1. Ti2ZrS6 [P-3m1]: MACE-MPA-0+D3(BJ) (machine-learned potential) bulk modulus B_0 43 GPa
2. ordered W0.5Mo0.5Se2, freestanding sheet, in-plane uniaxial ε = +2.4%, ⊥ shortest lattice translation: PET-OMat-S (machine-learned potential) E_strained − E_unstrained 5.355 meV atom⁻¹, in-plane uniaxial stress (+ tensile, − compressive) 2.212 N/m
3. w-BN [P63mc], +2% biaxial strain in the (11-20) plane: HSE06@PBE calculated lowest direct band-gap energy E_dir 9.618 eV [experimental value: BN (hexagonal (h-BN), P63/mmc): smallest direct gap 6.4 eV (film, 300 K, photocurrent spectroscopy)]
4. Cd2MgSe3 [P3m1], +3% [1-100] uniaxial strain: DFT (PBE) average volume per atom 28.8 Å^3/atom
5. Si3CGe2 [Imm2], -2% [010] uniaxial strain: DFT (PBE) average volume per atom 17.2 Å^3/atom
6. SrGeCrNbO6 [F-43m]: r2SCAN meta-GGA maximum atom-resolved spin moment 2.740 Bohr magnetons
7. LaZnSb2 [P4/nmm]: DFT (PBEsol) formation energy -0.67 eV/atom
8. Sc5InN6 [C2/m], (100) plane strained biaxially by -0.5%: DFT (PBEsol) unit cell dimension a 10.54 Å, cell parameter along the b axis 3.171 Å, unit-cell parameter c 8.958 Å, calculated density 5.193 g/cc, mean nearest-neighbour distance 2.207 Å, shortest bond length from Sc to its first coordination sphere 2.178 Å
9. Ag2ZrWO6 [R-3]: DFT (PBEsol) formation energy -1.91 eV/atom
10. ordered In0.5Ga0.5Te [I222], +1.5% [100] uniaxial strain: DFT (PBE) E_strained − E_unstrained 0.954 meV atom⁻¹, uniaxial stress (+ tensile, − compressive) 0.726 GPa
11. D019 YAl3 [P6_3/mmc], (0001) plane strained biaxially by -2.4%: r2SCAN meta-GGA calculated E_g 0.00 eV
12. ordered Hf0.5Ti0.5WO4 [Pmmm]: LAK calculated E_g 0.00 eV
13. ordered ZnS0.5Se0.5 [P-4m2]: DFT (PBE) total-energy difference E − E_P63mc -4.26 meV atom⁻¹
14. La2Lu2N3F3 [Pm], +1% biaxial strain in the (001) plane: r2SCAN meta-GGA longest La bond length in the first coordination shell 2.739 Å, strain perpendicular to the (001) plane -1.023 %
15. WMoS3Se [P3m1]: HSE06 hybrid DFT calculated E_g 1.29 eV
16. Al2TeO6 [P42/mnm]: DFT (PBE) average volume per atom 10.0 Å^3/atom
17. ReB4 [Immm], (010) plane strained biaxially by +1.5%: DFT (PBE) unit cell dimension a 3.039 Å, cell parameter along the b axis 4.905 Å, unit-cell parameter c 5.767 Å, calculated density 8.864 g/cc, mean nearest-neighbour distance 1.872 Å, shortest bond length from Re to its first coordination sphere 2.206 Å
18. Sr3HfTi2O9 [P4/mmm]: HSE06 hybrid DFT calculated E_g 3.19 eV
19. ZrO2 [P42/nmc], -1.5% biaxial strain in the (001) plane: DFT (PBE) unit cell dimension a 3.568 Å, unit-cell parameter c 5.317 Å, calculated density 6.044 g/cc, mean nearest-neighbour distance 2.065 Å, shortest bond length from Zr to its first coordination sphere 2.065 Å, longest Zr bond length in the first coordination shell 2.065 Å [experimental value: unstrained ZrO2 (tetragonal, P42/nmc): a = 5.11 Å (face-centred fluorite-type cell), density 6.1 g/cm³ (high-temperature form)]
20. LiBaTiBiO6 [F-43m], 12 GPa: DFT (PBE) (remark: doubtful) hole effective mass (harmonic mean over directions) 1.299 m₀
21. LiZn7 [P-6m2]: DFT-LDA average DOS within approximately ±0.2 eV of the Fermi level 0.210 states/eV per atom
22. SrSi2 [P6/mmm]: revPBE average DOS within approximately ±0.2 eV of the Fermi level 0.580 states/eV per atom, average v_F 6.145 10⁵ m/s
23. Ga5PAs2Sb2 [R3m]: PET-OMAD-S (machine-learned potential) Hill-averaged shear modulus G_H 33.01 GPa, VRH-averaged elastic modulus E 83.30 GPa, elastic constant C11 106.0 GPa, elastic constant C12 34.53 GPa, elastic constant C13 31.12 GPa, elastic constant C33 119.3 GPa
24. ordered SnSe1.25Te0.75 [P3m1], cell parameters taken from W4Se5Te3: PBE+D3(BJ) average DOS within approximately ±0.4 eV of the Fermi level 0.614 states/eV per atom
25. EuZn3 [Fm-3m]: DFT (PBEsol) magnetic moment 1.69 μB per atom
26. ordered Ti0.5Zr0.5O2 [Cmmm], cell parameters taken from HfZrO4: DFT-LDA calculated lowest direct band-gap energy E_dir 2.037 eV [experimental value: unstrained Ti0.5Zr0.5O2 (alloy, Pbcn): band gap 3.65 eV (diffuse reflectance at room temperature)]
27. Ag2In [P63/mmc]: DFT (PBE) average DOS within approximately ±0.2 eV of the Fermi level 0.261 states/eV per atom
28. SnPb4Ge5 [I-4]: DFT (PBEsol) average volume per atom 30.9 Å^3/atom
29. half-Heusler TaFeSb, (001) plane strained biaxially by -0.5%: DFT-LDA (remark: doubtful) average electron effective mass 0.32 m₀
30. Ruddlesden-Popper Sr2ZrO4 [I4/mmm], (001) plane strained biaxially by -1.5%: BLYP hole effective mass (harmonic mean over directions) 1.484 m₀, E_strained − E_unstrained 5.317 meV atom⁻¹, mean in-plane stress σ_∥ (positive = tensile) -3.621 GPa
31. SrFeO2 [P4/mmm], +2.4% biaxial strain in the (001) plane, other dimensions held: DFT (PBE) magnetic moment 0.79 μB per atom
32. CuAlSSe [R3m]: PBEsol+D3(BJ) average electron effective mass 0.30 m₀